DFT results

formula  symmetry  theory  result  lab value
Tl$_{2}$AuTaTe$_{4}$  I-42m, tetragonal  r2SCAN+rVV10  V/N 31.1 A^3/atom  -
Fe$_{2}$Se$_{3}$  Cc, monoclinic  r²SCAN  V/N 24.4 A^3/atom  -
Co$_{3}$NbO$_{6}$  R3, rhombohedral  r2SCAN+U  largest local moment 2.56 μ_B; magnetic polarization J 0.00 T; min(E$_{non}$-FM) − E$_{FM}$ -9 meV per magnetic atom  -
La$_{3}$Y$_{4}$Ni$_{3}$  P6$_{3}$mc, hexagonal  GGA-PBEsol  formation energy per atom -0.24 eV atom⁻¹  -
Bi$_{3}$IrS$_{3}$  R3, rhombohedral  HSE  theoretical energy band gap 0.26 eV  -
Hf$_{4}$CoP  I422, tetragonal  r²SCAN  V/N 17.8 A^3/atom  -
Cs$_{2}$Sc$_{3}$F$_{11}$  Pmmm, orthorhombic  r²SCAN  formation energy per atom -3.96 eV atom⁻¹  -
BaCuSn  P6$_{3}$/mmc, hexagonal  GGA-PBE  V/N 30.6 A^3/atom  -
HfTaN$_{2}$  R-3m, rhombohedral  r²SCAN  formation energy per atom -1.44 eV atom⁻¹  -
CsMnAu5Zn2  P1  r²SCAN  net spin moment 0.49 Bohr magnetons per atom  -
MnGa$_{4}$  Im-3m, cubic  GGA-PBE  net spin moment 0.00 Bohr magnetons per atom  -
KNaPdTe$_{2}$  Imm2, orthorhombic  r²SCAN  D$_{calc}$ 4.63 g/cc; formation energy ΔE$_{cp}$ relative to the most competing phases 40 meV per atom  -
Na$_{2}$YAuO$_{3}$  P4/mmm, tetragonal  r2SCAN+rVV10  V/N 13.6 A^3/atom  -
Na$_{2}$FeIO$_{6}$  R3, rhombohedral  r²SCAN  V/N 12.3 A^3/atom  -
colquiriite-type LiCaCrF$_{6}$  -  r²SCAN  theoretical energy band gap 3.75 eV  -
K$_{2}$Te  Fm-3m, cubic  r2SCAN0  V/N 45.3 A^3/atom  volume = 45.15 Å³/atom (diffraction)